First-principles data

We ran HSE on CrSbF6 (space group R-3) and found that its lattice constant c is 14.20 Å, its calculated density is 3.642 g/cc, its mean distance to the closest neighbouring atom is 1.949 Å, its distance from antimony to the closest atom in its first coordination shell is 2.192 Å and its longest Sb–neighbour distance in the first coordination sphere is 2.192 Å. When Hg1 Li2 Sn1 Te4 (space group I$\bar{4}$2m, no. 121) is calculated with r²SCAN (remark: doubtful: two programs disagree under PBEsol), the lattice constant c is 12.88 Å. When CuAu-ordered CuInS$_2$ ((100) plane strained biaxially by +2%) is calculated with r²SCAN, the lattice constant c is 5.598 Å, the calculated density is 4.631 g/cc, the mean distance to the closest neighbouring atom is 2.375 Å, the distance from sulfur to the closest atom in its first coordination shell is 2.330 Å, the longest S–neighbour distance in the first coordination sphere is 2.513 Å and the strain perpendicular to the (100) plane is -1.529 %. In the lab, unstrained CuInS2 (chalcopyrite, I-42d) shows a density of 4.75 g/cm³. In the lab, unstrained CuInS2 (P-4m2) shows a = 3.932, c = 5.498 Å (single crystal, single-crystal X-ray diffraction). When LaCu$_2$BiO$_2$Se$_2$ (space group P4mm) ((100) plane strained biaxially by +1.5%) is calculated with HSE, the lattice constant c is 9.050 Å, the calculated density is 7.608 g/cc, the mean distance to the closest neighbouring atom is 2.417 Å, the distance from oxygen to the closest atom in its first coordination shell is 2.293 Å, the longest O–neighbour distance in the first coordination sphere is 2.413 Å and the strain perpendicular to the (100) plane is -0.952 %. We ran r²SCAN on Rb$_2$MgGeTe$_4$ (space group I$\bar{4}$2m) ((100) plane strained biaxially by -0.8%) and found that its lattice constant c is 7.180 Å, its calculated density is 4.551 g/cc, its mean distance to the closest neighbouring atom is 2.886 Å, its distance from magnesium to the closest atom in its first coordination shell is 2.829 Å, its longest Mg–neighbour distance in the first coordination sphere is 2.829 Å and its strain perpendicular to the (100) plane is 0.498 %. When Y$_2$LuAlO$_6$ (space group R$\bar{3}$) ((10$\bar{1}$0) plane strained biaxially by -2%) is calculated with r²SCAN, the lattice constant c is 13.07 Å, the calculated density is 6.726 g/cc, the mean distance to the closest neighbouring atom is 1.987 Å, the distance from lutetium to the closest atom in its first coordination shell is 2.155 Å, the longest Lu–neighbour distance in the first coordination sphere is 2.183 Å and the strain perpendicular to the (10$\bar{1}$0) plane is 1.201 %. We ran r²SCAN on Fr2NbOF5 (space group I4mm) (-4.5% uniaxial strain along [100]) and found that its lattice constant c is 10.07 Å, its calculated density is 5.271 g/cc, its mean distance to the closest neighbouring atom is 2.195 Å, its distance from fluorine to the closest atom in its first coordination shell is 1.953 Å, its longest F–neighbour distance in the first coordination sphere is 2.094 Å and its strain averaged over the two transverse directions is 1.777 %. When ScAl4N5 (space group I-4m2) (-2.25% uniaxial strain along [100]) is calculated with r²SCAN, the lattice constant c is 22.75 Å, the calculated density is 3.355 g/cc, the mean distance to the closest neighbouring atom is 1.909 Å, the distance from scandium to the closest atom in its first coordination shell is 2.060 Å, the longest Sc–neighbour distance in the first coordination sphere is 2.065 Å and the strain averaged over the two transverse directions is 0.534 %. When CsLi$_2$BiBr$_6$ (space group R$\bar{3}$) ((10$\bar{1}$0) plane strained biaxially by -0.5%) is calculated with r²SCAN, the lattice constant c is 26.17 Å, the calculated density is 3.740 g/cc, the mean distance to the closest neighbouring atom is 2.838 Å, the distance from bromine to the closest atom in its first coordination shell is 2.730 Å, the longest Br–neighbour distance in the first coordination sphere is 2.869 Å and the strain perpendicular to the (10$\bar{1}$0) plane is 0.284 %. When MgCN$_2$ (space group R$\bar{3}$m) (under uniaxial strain of -2.4% in the [11$\bar{2}$0] direction) is calculated with HSE, the lattice constant c is 14.14 Å, the calculated density is 2.490 g/cc, the mean distance to the closest neighbouring atom is 1.460 Å, the distance from nitrogen to the closest atom in its first coordination shell is 1.221 Å, the longest N–neighbour distance in the first coordination sphere is 1.221 Å and the strain averaged over the two transverse directions is 0.479 %. Experiment gives unstrained MgCN2 (R-3m) a = 3.273, c = 14.128 Å (powder X-ray diffraction). We ran r²SCAN on WC-type ZrTe ((10$\bar{1}$0) plane strained biaxially by +0.8%) and found that its lattice constant c is 3.900 Å, its calculated density is 7.430 g/cc, its mean distance to the closest neighbouring atom is 2.932 Å, its distance from tellurium to the closest atom in its first coordination shell is 2.932 Å, its longest Te–neighbour distance in the first coordination sphere is 2.940 Å and its strain perpendicular to the (10$\bar{1}$0) plane is -0.828 %. In experiments on unstrained ZrTe (P-6m2), a = 3.76, c = 3.86 Å (diffraction). When rhombohedral KNbO$_3$ (under uniaxial strain of +0.5% in the [1$\bar{1}$00] direction) is calculated with r²SCAN (remark: doubtful: the cells may differ in a second way, such as a distortion that only some of them made, so their differences needn't come from the stated change), the lattice constant c is 6.959 Å, the distance from niobium to the closest atom in its first coordination shell is 1.888 Å, the longest Nb–neighbour distance in the first coordination sphere is 2.152 Å and the strain averaged over the two transverse directions is -0.210 %. We ran r²SCAN on Na$_2$SiSeO$_6$ (space group R3) ((11$\bar{2}$0) plane strained biaxially by +0.75%) and found that its lattice constant c is 15.94 Å, its calculated density is 3.890 g/cc, its mean distance to the closest neighbouring atom is 1.883 Å, its distance from silicon to the closest atom in its first coordination shell is 1.778 Å, its longest Si–neighbour distance in the first coordination sphere is 1.816 Å and its strain perpendicular to the (11$\bar{2}$0) plane is -0.353 %. We ran r²SCAN on VPt (space group P4/nmm) (remark: doubtful) and found that its lattice constant c is 5.748 Å. When AlB2-type TiB2 (space group P6/mmm) (-1.5% uniaxial strain along [11-20]) is calculated with r²SCAN, the lattice constant c is 3.232 Å, the calculated density is 4.569 g/cc, the mean distance to the closest neighbouring atom is 1.941 Å, the distance from titanium to the closest atom in its first coordination shell is 2.365 Å, the longest Ti–neighbour distance in the first coordination sphere is 2.382 Å and the strain averaged over the two transverse directions is 0.210 %. When unstrained TiB2 (AlB2 type, P6/mmm) is measured, c = 3.227 Å. When unstrained TiB2 (P6/mmm) is measured, the density is 4.5 g/cm³ (pore-free). We ran r²SCAN on InAlN2 (space group R-3m) (+0.8% biaxial strain in the (11-20) plane) and found that its lattice constant c is 15.41 Å, its calculated density is 6.675 g/cc, its mean distance to the closest neighbouring atom is 2.142 Å, its distance from nitrogen to the closest atom in its first coordination shell is 2.090 Å, its longest N–neighbour distance in the first coordination sphere is 2.300 Å and its strain perpendicular to the (11$\bar{2}$0) plane is -0.424 %. We ran r²SCAN on TiMoCu (space group P4/nmm) (-1.5% biaxial strain in the (100) plane) and found that its lattice constant c is 8.696 Å, its calculated density is 8.075 g/cc, its mean distance to the closest neighbouring atom is 2.611 Å, its distance from titanium to the closest atom in its first coordination shell is 2.613 Å, its longest Ti–neighbour distance in the first coordination sphere is 2.724 Å and its strain perpendicular to the (100) plane is 1.234 %. We ran r²SCAN on Pt2AuLi3 (space group P4/mmm) (at 3 GPa) (remark: doubtful) and found that its lattice constant c is 10.81 Å. When SnGeSe4 (space group C2) (-1% uniaxial strain along [100]) is calculated with HSE, the lattice constant c is 9.965 Å, the calculated density is 4.549 g/cc, the mean distance to the closest neighbouring atom is 2.393 Å, the distance from germanium to the closest atom in its first coordination shell is 2.362 Å, the longest Ge–neighbour distance in the first coordination sphere is 2.363 Å and the strain averaged over the two transverse directions is 0.238 %. When FeIr$_3$ (space group P4/mmm) ((001) plane strained biaxially by +2.25%) is calculated with GGA-PBEsol, the lattice constant c is 3.847 Å, the calculated density is 19.16 g/cc, the mean distance to the closest neighbouring atom is 2.668 Å, the distance from iridium to the closest atom in its first coordination shell is 2.668 Å, the longest Ir–neighbour distance in the first coordination sphere is 2.723 Å and the strain perpendicular to the (001) plane is -1.914 %. Experiment gives unstrained FeIr3 (chengdeite, Pm-3m) a density of 19.3 g/cm³ (X-ray density). When SrCuTeF (space group P4/nmm) (+1.2% uniaxial strain along [100]) is calculated with r²SCAN, the lattice constant c is 9.130 Å, the calculated density is 5.950 g/cc, the mean distance to the closest neighbouring atom is 2.580 Å, the distance from copper to the closest atom in its first coordination shell is 2.655 Å, the longest Cu–neighbour distance in the first coordination sphere is 3.017 Å and the strain averaged over the two transverse directions is -0.380 %. Experimentally, unstrained SrCuTeF (P4/nmm) has a = 4.247, c = 9.2 Å (diffraction cell quoted from ICSD entry 183708). We ran HSE on BiGaF$_6$ (space group R$\bar{3}$) ((11$\bar{2}$0) plane strained biaxially by -0.5%) and found that its lattice constant c is 14.31 Å, its calculated density is 5.002 g/cc, its mean distance to the closest neighbouring atom is 1.941 Å, its distance from bismuth to the closest atom in its first coordination shell is 2.264 Å, its longest Bi–neighbour distance in the first coordination sphere is 2.266 Å and its strain perpendicular to the (11$\bar{2}$0) plane is -0.144 %. When scheelite-type BaMoO$_4$ (under uniaxial strain of +0.8% in the [100] direction) is calculated with r²SCAN, the lattice constant c is 12.73 Å, the calculated density is 4.899 g/cc, the mean distance to the closest neighbouring atom is 1.934 Å, the distance from barium to the closest atom in its first coordination shell is 2.744 Å, the longest Ba–neighbour distance in the first coordination sphere is 2.796 Å and the strain averaged over the two transverse directions is -0.307 %. In the lab, unstrained BaMoO4 (I41/a) shows a density of 4.975 g/cm³ (298 K). In the lab, unstrained BaMoO4 (tetragonal, I41/a) shows a = 5.57, c = 12.786 Å. We ran GGA-PBEsol on HgN2 (space group C2/m) (remark: doubtful) and found that its lattice constant c is 7.826 Å.